Simulation summary

HfNbCN (R3m) | DFT (LDA) | volume: 11.1 Å³/atom
La2YLuO6 (P3m1) | DFT-PBEsol | hole mass (harmonic mean over directions): 3.572 m_e | shear modulus (Hill average): 39.13 GPa | Young's modulus (Hill average): 107.4 GPa | elastic constant C11: 221.7 GPa | elastic constant C12: 152.8 GPa
TiMoCo6 (P-6m2) | DFT-PBEsol | volume: 11.0 Å³/atom
ordered In0.75Al0.25N (Pm) | DFT-r2SCAN | mean distance from the Al site to its 4 nearest neighbours: 1.942 Å
Ag2PtZn (P4/mmm) | SevenNet-l3i5 (machine-learned potential) (remark: doubtful: it relaxed to a cell whose proportions differ from the given one's by over 8%) | elastic constant C11: 84.55 GPa | elastic constant C12: 130.5 GPa | elastic constant C13: 101.6 GPa | elastic constant C33: 201.8 GPa | elastic constant C44: 21.92 GPa
ordered AlP0.5As0.5 (P3m1), in the Ga2PAs lattice | DFT-PBE (remark: without LO-TO splitting) | top optical phonon: 401 cm-1
Zr2Rh4AlSb (R-3m) | WC | density of states within about 0.2 eV of the Fermi level: 0.416 states/eV per atom
FeNi2 (I4/mmm) | DFT (LDA) | computed band gap: 0.00 eV
ordered GaTe0.5Se0.5 (R3m) | PBE+D3(BJ) | bulk modulus: 29 GPa
SrPd2Ge2 (I4/mmm), at a pressure of 8 GPa | DFT-r2SCAN | computed band gap: 0.00 eV; vs experiment: SrPd2Ge2 (I4/mmm) at ambient pressure: band gap 0 eV (a metal, no gap)
KNbS3 (R3m) | SCAN (remark: doubtful: it includes the strain energy of another functional's geometry) | energy of formation: -1.21 eV/atom
ordered PbS0.25Se0.75 (I4/mmm) | DFT-PBEsol (remark: doubtful: the gap is so narrow that the bands may be crossed or inverted) | computed band gap: 0.09 eV